Simulation summary

Ba5CaGa2O2 (space group I4/mmm) was studied in SevenNet-l3i5 (machine-learned potential), where its cell volume per atom equals 31.6 Å3/atom.
Within HSEsol, tetragonal Li2TlPO4 (space group I-42m) is found to have a lowest zone-center optical phonon frequency (negative if imaginary) of 54.67 cm-1.
Within rev-vdW-DF2, cubic antiperovskite Sr3GeO is found to have an enthalpy of formation of -1.55 eV atom⁻¹.
Within PET-OMat-S+D3(BJ) (machine-learned potential), tetragonal CsRbNa2Se2 (space group P4mm) is found to have a bulk modulus B_0 of 20 GPa.
Within mBEEF, orthorhombic Ru2RhAl3 (space group Cmmm) is found to have a mean density of states in a window of roughly ±0.2 eV centred on E_F of 0.583 states/eV per atom.
CuAl4 (space group R-3m) was studied in HSE06, where its lowest zone-center optical phonon frequency (negative if imaginary) equals 95.23 cm-1.
Cd5SeTe4 (space group R3m) (-1% biaxial strain in the (0001) plane) was studied in PET-OMat-S (machine-learned potential), where its E(ε) − E(0) equals 1.427 meV per atom and its avg. in-plane stress (+ = tension) equals -0.672 GPa.
triclinic TlIn3H4Se4 (space group P1) was studied in HSE06+D3(BJ), where its calculated bandgap energy equals 1.92 eV.
Within r²SCAN, Rb2MgCl4 (space group I4/mmm) (remark: without LO-TO splitting) is found to have a maximum zone-center phonon frequency (no LO-TO splitting) of 277 cm-1.
Within HSE06, Li4OBr2 (space group I4/mmm) (+2.25% uniaxial strain along [110]) is found to have a ⟨ε_⊥⟩ of -0.680 %.
Within TM, zinc-blende ZnSe (+2% biaxial strain parallel to (110)) is found to have an E(ε) − E(0) of 5.710 meV per atom and an avg. in-plane stress (+ = tension) of 2.038 GPa.
Within r²SCAN, MgZnO2 (space group P-4m2) (+2% uniaxial strain along [001]) is found to have a calculated minimum direct band gap of 2.481 eV. In the lab, MgZnO2 (alloy, P63mc) shows a band gap of 4.5 eV (film).
Cs2MgH4 (space group I4/mmm) was studied in r2SCAN+D4, where its enthalpy of formation equals -0.37 eV atom⁻¹.
Within PBEsol+D3(BJ)-ATM, BaSrSn2N4 (space group I-4) (remark: doubtful) is found to have an ε(0) of 16.7.
rhombohedral LuAlO3 (space group R3c) was studied in WC, where its calculated minimum direct band gap equals 5.148 eV.
Within PBEsol, NbCu3 (space group Pm-3m) is found to have a lowest zone-center optical phonon frequency (negative if imaginary) of 89.04 cm-1.